| Crystal | Space group | System | experimental value | Theory | Remark | Result |
|---|---|---|---|---|---|---|
| NiBe7C2 | I4/mmm, #139 | - | - | r2SCAN | - | magnetic moment 0.0 μB per atom |
| CsReF8 | P4/nmm, #129 | - | - | r2SCAN | - | volume 16 Å³ per atom |
| CsCoFeO4 | I-4, #82 | - | - | r2SCAN+rVV10 | - | density 3.75 g/cm³; cohesive energy 4.45 eV/atom |
| V4Al | I4/mmm, #139 | spin-unpolarized | - | r2SCAN | - | density 5.60 g/cm³; cohesive energy 4.58 eV/atom; states at Fermi level 0.98 per eV per atom |
| AgBiS2 | Pnma | - | AgBiS2 (P-3m1): volume = 22.79 Å³/atom (diffraction) | r2SCAN+D4 | - | volume 25 Å³ per atom |
| Ba2Mn2As2O | C2/m, #12 | - | - | HSE06 | - | calculated band gap 1.6 eV |
| SrSiTeO6 | P312 | - | - | HSE06 | - | calculated least direct gap 5.77 eV; density 4.89 g/cm³; energy above competing phases 14 meV/atom |
| K2NiPdF6 | I4/m | - | - | r2SCAN+U | - | magnetic moment 0.0 μB per atom |
| CoAs2O4 | P42/mbc | - | - | r2SCAN+U | - | magnetic moment 0.0 μB per atom |
| Cs2SnAs2 | Ibam, #72 | - | - | PBE | - | magnetic moment 0.0 μB per atom |
| Mg6Ni16Ge7 | Fm-3m | - | - | r2SCAN | - | density 7.08 g/cm³; energy above competing phases -36 meV/atom; cohesive energy 4.21 eV/atom; states at Fermi level 0.65 per eV per atom |
| RbFeCr2O8 | C2/m, #12 | - | - | r2SCAN+U | - | formation energy -1.8 eV per atom |
| PdGeF8 | C2, #5 | - | - | r2SCAN | without LO-TO splitting | highest zone-center phonon 739 cm⁻¹ |
| FeCrBr4 | Pc | - | - | r2SCAN+U+rVV10 | - | volume 26 Å³ per atom |
| FeB | Cmcm, #63 | - | FeB (Pnma): ordered moment = 1.1 μB (for Fe, 4 K, magnetisation), saturation moment per atom = 0.56 μB (extrapolated to 0 K) | PBE | - | largest atomic moment 1.28 μB; magnetisation 0.00 T; size of the spin polarisation at Fermi level 0.0 %; lead of parallel spins over the best other order -2 meV per magnetic atom |
| CsZn4As3 | P4/mmm, #123 | - | - | r2SCAN | - | bulk modulus 38 GPa |
| Be2NH | R-3m | - | - | r2SCAN | - | formation energy -0.8 eV per atom |
| InSbO4 | P-421m, #113 | - | InSbO4 (monoclinic): density = 6.89 g/cm³ | r2SCANh | - | calculated least direct gap 2.50 eV; density 6.89 g/cm³; energy above competing phases 14 meV/atom |
| RbAuI2 | P4/mbm, #127 | - | - | HSE06 | - | magnetic moment 0.0 μB per atom |
| SrPdO3 | Pm-3m, #221 | spin-unpolarized | - | r2SCAN | - | density 6.43 g/cm³; cohesive energy 4.35 eV/atom; states at Fermi level 1.06 per eV per atom |
| ZrPt4 | P4/m | - | - | PBE | - | shear modulus 87.7 GPa; Young's modulus 233 GPa |
| TiFeBe4 | Cmmm | - | - | r2SCAN | - | magnetic moment 0.2 μB per atom |
| Li2FeO3 | Fdd2, #43 | - | - | r2SCAN+U | - | calculated least direct gap 0.94 eV |
| Ni2TiO4 | Cmmm | - | - | r2SCAN+U | - | density 5.17 g/cm³ |
| Rb3Bi2Br9 | P1, #1 | - | Rb3Bi2Br9 (orthorhombic, Pnma): band gap = 2.62 eV | HSE06 | - | calculated band gap 4.1 eV |
| Nb2SiTe4 | P21/c, #14 | - | - | r2SCAN | - | density 6.25 g/cm³; energy above competing phases -30 meV/atom; cohesive energy 4.36 eV/atom |
| Mg2MnO4 | Cmmm | - | - | r2SCAN+U | - | shear modulus 95 GPa; Young's modulus 231 GPa |
| RbNi2S3 | R-3m | - | - | r2SCAN+rVV10 | - | volume 21 Å³ per atom |
| Co3F8 | Cmmm, #65 | - | - | r2SCAN+U | - | magnetic moment 0.5 μB per atom |
| Rb2Se | P-62m, #189 | - | - | r2SCAN+rVV10 | - | formation energy -1.3 eV per atom |
| RhOF3 | P42/mnm, #136 | - | - | r2SCAN+rVV10 | - | volume 12 Å³ per atom |
| TbCo12B6 | R-3m, #166 | - | - | r2SCAN | - | formation energy -0.3 eV per atom |